Within r2SCAN, AlZnScO4 (space group Imma) (remark: without LO-TO splitting) is found to have a highest Γ-point phonon frequency of 696 cm^-1.
Ca2PCl (space group R-3m) was studied in optB88-vdW (remark: without LO-TO splitting), where its highest Γ-point phonon frequency equals 278 cm^-1.
Within PET-MAD-S 1.6 (machine-learned potential), TaNi2Al (space group Fm-3m) (remark: without LO-TO splitting) is found to have a highest Γ-point phonon frequency of 290 cm^-1.
Measurements on BeO (bromellite, P63mc) at ambient pressure find a highest zone-centre phonon of 1097 cm⁻¹ (Raman). Within PET-OMat-S (machine-learned potential), BeO (beryllium monoxide) (space group Pm-3n) (at a pressure of 15 GPa) (remark: without LO-TO splitting) is found to have a highest Γ-point phonon frequency of 1104 cm^-1.
Cd4HgSe2Te3 (space group Imm2) was studied in PET-OMat-S (machine-learned potential) (remark: without LO-TO splitting), where its highest Γ-point phonon frequency equals 164 cm^-1.
PbGeCl2I2 (space group P-1) (constrained to the SnPbCl2I2 lattice) was studied in rVV10 (remark: without LO-TO splitting), where its highest Γ-point phonon frequency equals 247 cm^-1.
SnGeO4 (space group I-4m2) was studied in PBEsol (remark: without LO-TO splitting), where its highest Γ-point phonon frequency equals 782 cm^-1.
Within HSE06+D3(BJ), GeS2 (space group P63mc) (on the lattice of TiS2) (remark: without LO-TO splitting) is found to have a highest Γ-point phonon frequency of 441 cm^-1.
GaKTe2 (space group I-42d) was studied in PBEsol (remark: without LO-TO splitting), where its highest Γ-point phonon frequency equals 213 cm^-1.
K2YO6I (space group Fm-3m) was studied in HSE06 (remark: without LO-TO splitting), where its highest Γ-point phonon frequency equals 816 cm^-1.
Pb2Hg2MgS5 (space group Imm2) was studied in HSE06 (remark: without LO-TO splitting), where its highest Γ-point phonon frequency equals 333 cm^-1.
Sc2CuAuC (space group P4/mmm) (at 4 GPa) was studied in PET-OMat-S (machine-learned potential) (remark: without LO-TO splitting), where its highest Γ-point phonon frequency equals 717 cm^-1.
Cd2P2O7 (space group C2/m) (on the lattice of Co2P2O7) was studied in MACE-MPA-0 (machine-learned potential) (remark: without LO-TO splitting), where its highest Γ-point phonon frequency equals 1177 cm^-1.
Within PBEsol, Fe2PtPd (space group P4/mmm) (+2.4% biaxial strain in the (001) plane, other dimensions held) (remark: without LO-TO splitting) is found to have a highest Γ-point phonon frequency of 224 cm^-1.
Within PBEsol, Al2NiPtIr2 (space group P4mm) (remark: without LO-TO splitting) is found to have a highest Γ-point phonon frequency of 390 cm^-1.
Within PBEsol, ZnCdSSe (space group P3m1) ((0001) plane strained biaxially by -2.4%) (remark: without LO-TO splitting) is found to have a highest Γ-point phonon frequency of 338 cm^-1.
CdCa2O3 (space group P-3m1) (constrained to the Ca2MgO3 lattice) was studied in r2SCAN+D4 (remark: without LO-TO splitting), where its highest Γ-point phonon frequency equals 572 cm^-1.
Within PET-OMat-S+D3(BJ) (machine-learned potential), In4PSb3 (space group P-4m2) (remark: without LO-TO splitting) is found to have a highest Γ-point phonon frequency of 268 cm^-1.
Within HSE06, D019 Mn3Ge ((11-20) plane strained biaxially by +2.4%) (remark: without LO-TO splitting) is found to have a highest Γ-point phonon frequency of 229 cm^-1.
Within PBEsol, Al3GaN3As (space group Cm) (at a pressure of 2 GPa) (remark: without LO-TO splitting) is found to have a highest Γ-point phonon frequency of 645 cm^-1.
HgCd3S3Te (space group P3m1) was studied in PET-OMAD-S (machine-learned potential) (remark: without LO-TO splitting), where its highest Γ-point phonon frequency equals 286 cm^-1.
Within PBEsol, IrCdRbBr4Cl2 (space group C2) ((100) plane strained biaxially by +2.4%) (remark: without LO-TO splitting) is found to have a highest Γ-point phonon frequency of 318 cm^-1.
When unstrained GaSe0.5S0.5 (alloy, layered hexagonal, P63/mmc) is measured, the highest zone-centre phonon is 340 cm⁻¹ (Raman spectroscopy). Within r2SCAN+D3(BJ), ordered GaSe0.5S0.5 (space group R3m) (uniaxial [1-100] strain of +1%) (remark: without LO-TO splitting) is found to have a highest Γ-point phonon frequency of 346 cm^-1.
As measured, BaSi2 (orthorhombic, Pnma) has a highest zone-centre phonon of 486 cm⁻¹ (film, Raman microscopy). cubic barium silicide was studied in MACE-MPA-0 (machine-learned potential) (remark: without LO-TO splitting), where its highest Γ-point phonon frequency equals 300 cm^-1.
SnGeSi4 (space group I-4m2) was studied in GFN1-xTB (tight binding) (remark: without LO-TO splitting), where its highest Γ-point phonon frequency equals 455 cm^-1.
Sn2Ge2S3Se (space group Cm) was studied in PBEsol (remark: without LO-TO splitting), where its highest Γ-point phonon frequency equals 229 cm^-1.
Within PBEsol, ZnNiCoGe (space group I-4m2) (remark: without LO-TO splitting) is found to have a highest Γ-point phonon frequency of 253 cm^-1.
ordered Sn0.75Ge0.25Te (space group Pm) was studied in rVV10 (remark: without LO-TO splitting), where its highest Γ-point phonon frequency equals 156 cm^-1.
Experiment gives unstrained TaAs (non-centrosymmetric body-centred tetragonal, I41md) a highest zone-centre phonon of 260.9 cm⁻¹ (single crystal, 300 K, polarized Raman scattering). Within AM05, TaAs (tantalum monoarsenide) (space group I41md) (uniaxial [001] strain of +0.5%) (remark: without LO-TO splitting) is found to have a highest Γ-point phonon frequency of 260 cm^-1.
Zn2Au2Pd (space group R-3m) was studied in HSE06 (remark: without LO-TO splitting), where its highest Γ-point phonon frequency equals 175 cm^-1.
ordered Ba0.5Sr0.5Zn2 (space group P6/mmm) was studied in PBEsol (remark: without LO-TO splitting), where its highest Γ-point phonon frequency equals 154 cm^-1.
Within PET-OMat-S (machine-learned potential), Ni2AlCo3 (space group P3m1) (remark: without LO-TO splitting) is found to have a highest Γ-point phonon frequency of 365 cm^-1.